Computed values

Ca4TeO3 [Pm-3m]
functional: PET-MAD-S 1.6 (machine-learned potential)
mean atomic volume: 19.5 Å3/atom

Cu2SiS3 [Cmc21], +2% uniaxial strain along [100]
functional: r2SCAN+rVV10
mean atomic volume: 17.4 Å3/atom

SrCaPt3Zn [R3m], at p = 10 GPa
functional: AM05
mean atomic volume: 17.4 Å3/atom

PtPdTl [C2/m]
functional: DFT (PBEsol)
mean atomic volume: 17.0 Å3/atom

RuCuAl [P4/nmm]
functional: HSE06 hybrid DFT
mean atomic volume: 12.9 Å3/atom

ordered Ge0.5Sn0.5TaC [I-4m2]
functional: HSE06 hybrid DFT
mean atomic volume: 17.3 Å3/atom

ScIn2N3 [P-3m1], biaxially strained by -2.25% in the (0001) plane
functional: r2SCAN meta-GGA
mean atomic volume: 11.9 Å3/atom

ordered ZnS0.6Te0.4 [C2], uniaxially strained by -3% along [010]
functional: r2SCAN meta-GGA
mean atomic volume: 22.6 Å3/atom

PbAs2S4 [R-3m]
functional: rev-vdW-DF2
mean atomic volume: 22.3 Å3/atom
experiment: PbAs2S4 (Pnma): volume = 23.16 Å³/atom (diffraction)

BCl [P42/nmc], at p = 1 GPa
functional: rVV10
mean atomic volume: 19.5 Å3/atom
experiment: BCl (P42/nmc) at ambient pressure: volume = 22.29 Å³/atom (diffraction)

ordered Ga0.2Al0.8N [R3m], at p = 8 GPa
functional: DFT (PBEsol)
mean atomic volume: 10.3 Å3/atom

Mg2Cd4S3Se3 [P3m1], at 1.5 GPa
functional: PBEsol+D3
mean atomic volume: 24.4 Å3/atom